half-Heusler NiHfSi, at 8 GPa
functional: DFT (r2SCAN)
volume: 15.1 Å³ per atom

tetragonal AgPdRb2F6 (space group I4/mmm)
functional: DFT (PBEsol)
volume: 16.2 Å³ per atom

quartz (SiO2) (space group P3221)
functional: revPBE
volume: 13.4 Å³ per atom
expt.: volume 12.56 Å³/atom (diffraction)

MgO (space group Fm-3m), +2.4% biaxial strain in the (001) plane
functional: DFT (PBEsol)
volume: 9.6 Å³ per atom
expt.: unstrained MgO (Fm-3m): volume 9.34 Å³/atom (296 K, diffraction)

monoclinic Mo3HfN4 (space group P2/m), (001) in-plane biaxial strain of -2%
functional: DFT (PBE)
volume: 10.2 Å³ per atom

cubic LaB6 (space group Pm-3m)
functional: optB88-vdW
volume: 10.3 Å³ per atom
expt.: volume 10.26 Å³/atom (diffraction)

rhombohedral AlGa4InAs6 (space group R3)
functional: PET-OMat-S+D3(BJ) (machine-learned potential)
volume: 23.8 Å³ per atom

In3As2Sb (space group Cm), Cm order with 50% unlike pairs
functional: MACE-MPA-0 (machine-learned potential)
volume: 31.8 Å³ per atom

orthorhombic Ga6P5As (space group C222)
functional: DFT (PBEsol)
volume: 20.5 Å³ per atom

tetragonal TaCrC2 (space group P4/mmm)
functional: DFT (PBE)
volume: 10.3 Å³ per atom

TaMo3 (space group R-3m)
functional: DFT (PBE)
volume: 16.4 Å³ per atom

monoclinic AlGa4TaTi4 (space group C2/m), -1% uniaxial deformation along [001]
functional: DFT (PBE)
volume: 16.0 Å³ per atom

trigonal GaCI (space group P-3m1)
functional: DFT (LDA)
volume: 18.9 Å³ per atom

monoclinic VW3Se2Te6 (space group Pm)
functional: rev-vdW-DF2
volume: 25.1 Å³ per atom

Pt2Al3 (space group P-3m1), at 5 GPa
functional: MACE-MPA-0 (machine-learned potential)
volume: 15.7 Å³ per atom

wurtzite CdTe
functional: PBE+D4
volume: 34.6 Å³ per atom
expt.: CdTe (F-43m): volume 34.01 Å³/atom (diffraction)

tetragonal YLaN2 (space group P4/mmm)
functional: DFT (r2SCAN)
volume: 16.7 Å³ per atom

tetragonal Ga2PAs (space group P-4m2)
functional: GFN1-xTB (tight binding)
volume: 23.2 Å³ per atom

orthorhombic TaSbO5 (space group Pmmm)
functional: MACE-MPA-0 (machine-learned potential)
volume: 14.3 Å³ per atom

O3-CrNaO2
functional: DFT (LDA)
volume: 9.7 Å³ per atom

trigonal IrTe2 (space group P-3m1), (11-20) in-plane biaxial strain of -1.5%
functional: rev-vdW-DF2
volume: 25.2 Å³ per atom
expt.: unstrained IrTe2 (C2): volume 23.77 Å³/atom (100 K, diffraction)

HgZnSTe (space group R3m)
functional: DFT (LDA)
volume: 25.3 Å³ per atom

Na3Cr3GeO8 (space group P2/m), -2% uniaxial strain along [010]
functional: PET-OMat-S (machine-learned potential)
volume: 11.2 Å³ per atom

t-HfO2, (001) in-plane biaxial strain of +1.5%
functional: PET-OMAD-S (machine-learned potential)
volume: 11.1 Å³ per atom
expt.: unstrained HfO2 (P21/c): volume 11.53 Å³/atom (diffraction)